Computed values

Cu2ZrP2 (P-3m1), +2.4% uniaxial strain along [0001] by PET-OMAD-S (machine-learned potential) → volume 15 A^3/atom
rock-salt PbTe (#225) by GGA-PBEsol → volume 33 A^3/atom; vs expt.: volume = 29.18 Å³/atom (diffraction)
rhombohedral CsGeBr3 (#160), (0001) plane strained biaxially by +1% by PET-OMAD-S (machine-learned potential) → volume 34 A^3/atom
rhombohedral BiSbSe3 (#160) by GGA-PBEsol → volume 26 A^3/atom